| crystal | symmetry | functional | bulk modulus [GPa] | lab value |
|---|---|---|---|---|
| rhombohedral NiSc7Br12 (nickel scandium bromide) | No. 148 | r2SCAN+rVV10 | 32 | - |
| tetragonal Ti2NiSi2 (titanium nickel silicide) | No. 127 | r2SCAN meta-GGA | 171 | - |
| monoclinic CoIn31Sn16Se16 (cobalt indium tin selenide) | No. 3 | r2SCAN+rVV10 | 43 | - |
| tetragonal MgBeSi2P4 | No. 82 | r2SCAN+rVV10 | 90 | - |
| orthorhombic Sn7WO16 (tin tungsten oxide) | No. 71 | DFT (PBEsol) | 177 | - |
| tetragonal La8Hf15CoIr16 intermetallic | No. 115 | r2SCAN meta-GGA | 136 | - |
| tetragonal Ba2Ga7Sn intermetallic | No. 115 | r2SCAN+rVV10 | 54 | - |
| rhombohedral RbPd2Te3 (rubidium palladium telluride) | No. 166 | r2SCAN meta-GGA | 22 | - |
| cubic BaCuGa intermetallic | No. 198 | r2SCAN meta-GGA | 46 | - |
| trigonal Zn2AlAsS2 | No. 156 | r2SCAN meta-GGA | 75 | - |
| hexagonal Ca2Rh12Si7 (calcium rhodium silicide) | No. 174 | r2SCAN meta-GGA | 194 | - |
| orthorhombic calcium gallium sulfide | No. 66 | r2SCAN meta-GGA | 44 | - |
| orthorhombic NaCu6In6 intermetallic | No. 71 | r2SCAN meta-GGA | 85 | - |
| cubic Sc6In2N (scandium indium nitride) | No. 225 | r2SCAN+rVV10 | 83 | - |
| triclinic WTe3O12 | No. 2 | r2SCAN meta-GGA | 99 | - |
| hexagonal PtAg5 intermetallic | No. 189 | r2SCAN meta-GGA | 124 | - |
| orthorhombic NbWS4 (niobium tungsten sulfide) | No. 59 | r2SCAN+D4 | 54 | - |
| tetragonal MnFeGa2 intermetallic | No. 139 | r2SCAN meta-GGA | 120 | - |
| triclinic Li6MgNi7O16 (lithium magnesium nickel oxide) | No. 2 | r2SCAN meta-GGA | 116 | - |
| monoclinic Gd2MoO6 (gadolinium molybdenum oxide) | No. 15 | r2SCAN+rVV10 | 125 | - |
| tetragonal ordered CdTe0.5S0.5 | No. 122 | r2SCAN+rVV10 | 52 | - |
| CsCl-type nickel beryllide | - | r2SCAN meta-GGA | 199 | - |
| monoclinic SmTiO3Cl | No. 12 | r2SCAN+rVV10 | 102 | - |
| monoclinic Nd4Mg3Co2 intermetallic | No. 10 | r2SCAN meta-GGA | 41 | - |
| tetragonal AgCu2PSe4 | No. 121 | r2SCAN meta-GGA | 64 | - |
| monoclinic Pr2W3O12 (praseodymium tungsten oxide) | No. 15 | r2SCAN meta-GGA | 68 | - |
| Na2PdF5 | C2/c | r2SCAN+rVV10 | 48 | - |
| orthorhombic Ta3Nb2B6 (tantalum niobium boride) | No. 65 | r2SCAN meta-GGA | 295 | - |
| tetragonal LiSrCa2 intermetallic | No. 99 | r2SCAN meta-GGA | 15 | - |
| rhombohedral dibismuth triselenide | No. 166 | r2SCAN meta-GGA | 23 | bulk modulus 32.9 GPa (powder, equation-of-state fit) |
| orthorhombic MgNi2Bi4 intermetallic | No. 63 | r2SCAN+rVV10 | 42 | - |
| TiNb4In | Cm | r2SCAN meta-GGA | 146 | - |